Calculated properties

Q: What does PBE give for BaSnN3 (space group Pm-3m) (at 6 GPa)?
A: The unit cell dimension a is 4.223 Å, the density ρ is 6.573 g/cc, the average distance from each atom to its closest neighbor is 2.286 Å, the min. N–1NN distance is 2.111 Å, the maximum first-shell N–neighbour separation r_max is 2.111 Å and the relative volume variation is -4.932 %.

Q: What does HSE06@PBE give for hexagonal Tl3Br2I (space group #187)?
A: The computed band gap Eg is 2.20 eV.

Task: estimate the MACE-MPA-0+D3(BJ) (machine-learned potential) result for alpha-quartz silicon(IV) oxide (space group #152).
Answer: V/N 12.6 Å³ per atom
As measured, SiO2 (P3121) has a volume of 12.55 Å³/atom (diffraction).

Q: What does LDA give for orthorhombic Cd2GeZnSe4 (space group #38) (pressure: 6 GPa)?
A: The DOS near EF (about ±0.2 eV) is 0.139 states/eV per atom.

Q: What does vdW-DF-cx give for Ru2GeSi (space group P21) (remark: doubtful: it includes the strain energy of another functional's geometry)?
A: The formation energy per atom is -0.41 eV atom⁻¹.

Q: What does PW91 give for Tl2Te5 (space group I4/m)?
A: The lowest q = 0 optical phonon frequency ν_opt (minus sign if imaginary) is 23.37 cm^-1.

Q: What does PBE+U give for Cs3NiF6 (space group P-1)?
A: The V/N is 21.5 Å³ per atom.

Task: estimate the PW91 result for rhombohedral ordered Cd0.4Zn0.6Te (space group #160) (remark: doubtful: it includes the strain energy of another functional's geometry).
Answer: formation energy per atom -0.45 eV atom⁻¹

Task: estimate the r²SCAN result for monoclinic ordered W0.6Mo0.4N (space group #8) (+0.5% (100) biaxial strain).
Answer: DOS near EF (about ±0.2 eV) 0.497 states/eV per atom, energy relative to the unstrained structure 0.864 meV/atom and direction-averaged in-plane stress σip (positive for tension) 2.734 GPa

Q: What does PBEsol give for In5GaN6 (space group P3m1) (+3% biaxial strain in the (0001) plane, other dimensions held)?
A: The average distance from each atom to its closest neighbor is 2.142 Å, the min. N–1NN distance is 1.951 Å and the maximum first-shell N–neighbour separation r_max is 2.209 Å.

Task: estimate the PBEsol result for orthorhombic VOTe (space group #31).
Answer: density ρ 5.780 g/cc, average distance from each atom to its closest neighbor 2.208 Å, unit cell dimension a 3.070 Å, b 6.666 Å, c-axis length 5.462 Å and V-site bond length averaged over the 3 nearest neighbours 1.909 Å

Q: What does PBEsol give for elemental gallium-II (space group #220) (ε_[111] = +0.8%, uniaxial)?
A: The DOS near EF (about ±0.2 eV) is 0.400 states/eV per atom, the energy relative to the unstrained structure is 0.045 meV/atom and the uniaxial stress (tension positive) is 0.227 GPa.

Task: estimate the PBEsol result for TiO2 (space group P63/mmc).
Answer: density ρ 1.827 g/cc, average distance from each atom to its closest neighbor 1.806 Å, unit cell dimension a 5.903 Å, c-axis length 9.622 Å and Ti-site bond length averaged over the 4 nearest neighbours 1.806 Å
In experiments on TiO2 (tetragonal 4/mmm), the density is 4250 kg/m³ (single crystal).

Task: estimate the PBE0@PBE result for a sheet of InGaS2 (+1% uniaxial strain along a shortest lattice vector, other dimensions held).
Answer: computed band gap Eg 3.27 eV

Task: estimate the r²SCAN result for monoclinic YScInN3 (space group #8) (+3% shear, axes [001] and [010]).
Answer: average distance from each atom to its closest neighbor 2.281 Å, min. Sc–1NN distance 2.227 Å and maximum first-shell Sc–neighbour separation r_max 2.439 Å

Q: What does PBE give for monoclinic HfW3Mo2N6 (space group #12) (pressure: 6 GPa)?
A: The maximum first-shell Mo–neighbour separation r_max is 2.260 Å and the relative volume variation is -1.694 %.